Sc2Hf2BiSb (I4mm) / HSE / theoretical band gap 0.0 eV
Ga2Li2S3Se (C2), +6.75% shear strain between [001] and [010] / HSE / theoretical smallest direct gap 3.890 eV
scandium indium gallium nitride ScIn2GaN4 (R3m) / mBEEF / volume 12 Å³/atom
GeHfO4 (I4_1/amd) / GW (G0W0@HSE06) / theoretical band gap 7.1 eV
Ti8NbVCo2 (I4/mmm), +3% biaxial strain in the (001) plane / HSE / density of states within about 0.4 eV of the Fermi level 1.120 states/eV per atom
Sr2AuBi (Fm-3m), on the lattice of Sr2AuSb / HSE / theoretical smallest direct gap 0.685 eV
niobium indium oxide NbInO2 (R-3m) / r²SCAN / density of states within about 0.2 eV of the Fermi level 0.492 states/eV per atom / mean Fermi velocity 4.752 10⁵ m/s
CB4Cl6O (R3m) / SevenNet-0+D3(BJ) (machine-learned potential) (remark: without LO-TO splitting) / highest zone-center phonon 2220 cm-1
BeGeNa2SSe3 (P1) / r²SCAN (remark: doubtful: two programs disagree under PBEsol) / lattice constant a 6.227 Å / lattice constant b 6.358 Å / lattice constant c 6.362 Å / longest distance from Na to its first shell of neighbours 3.010 Å
CoAu2CuSn2 (Immm), +0.75% uniaxial strain along [100] / GGA-PBEsol (remark: not the ground state) / lattice constant a 3.905 Å / lattice constant b 4.166 Å / lattice constant c 12.72 Å / density 12.09 g/cm³ / mean distance to the nearest neighbour 2.658 Å / shortest distance from Sn to its first shell of neighbours 2.718 Å
hexagonal diamond Si, -1% biaxial strain in the (11-20) plane / SCAN / volume 20 Å³/atom [expt.: unstrained Si (Fd-3m): volume 20.02 Å³/atom (diffraction)]
silver fluoride AgF (P6_3/mmc) / r²SCAN (remark: without LO-TO splitting) / highest zone-center phonon 342 cm-1
Sr-Rh-Ni compound SrRhNi (Imma) / r²SCAN / density 7.785 g/cm³ / mean distance to the nearest neighbour 2.783 Å / lattice constant a 5.232 Å / lattice constant b 5.454 Å / lattice constant c 7.451 Å / mean distance from the Sr site to its 16 nearest neighbours 3.153 Å
Li2ZnScInSe4S (Cm) / r²SCAN / density 3.929 g/cm³ / mean distance to the nearest neighbour 2.459 Å / lattice constant a 21.42 Å / lattice constant b 4.118 Å / lattice constant c 5.845 Å / β of the conventional cell 105.8 °
Cd3HgSTe3 (Pm) / rSCAN / volume 33 Å³/atom
ordered In0.5Ga0.5Sb (Pmc2_1) / r2SCAN+D3(BJ) (remark: doubtful: it includes the strain energy of another functional's geometry) / formation energy -0.2 eV/atom
scandium silver sulfide ScAgS2 (P3m1) / r²SCAN / hole mass (harmonic mean over directions) 0.481 m_e
Ti-Nb-Cu compound Ti2NbCu6 (P6/mmm) / PET-MAD-S 1.6 (machine-learned potential) / volume 13 Å³/atom
vanadium rhodium silicide V2RhSi2 (P4/mbm), on the lattice of Ti2RhSi2 / HISS / theoretical band gap 0.0 eV
BrCl2Rb (P6_3/mmc) / HISS / theoretical smallest direct gap 4.435 eV
Ba-Hg compound Ba2Hg (I4/mmm) / r²SCAN / density of states within about 0.2 eV of the Fermi level 0.954 states/eV per atom / mean Fermi velocity 4.430 10⁵ m/s
Ta-Mn-V-Pt compound Ta2MnVPt4 (Cmmm) / MS-B86bl / theoretical band gap 0.0 eV
La2Ir2Zn (Immm) / BEEF-vdW (remark: doubtful: it includes the strain energy of another functional's geometry) / formation energy -0.7 eV/atom
Pd-Cd-In compound Pd10CdIn (C2/m) / r²SCAN / highest zone-centre vibration of the computed cell 211.4 cm⁻¹ / energy of mixing from Pd5In and Pd5Cd in the Cmmm structure -2.840 meV/atom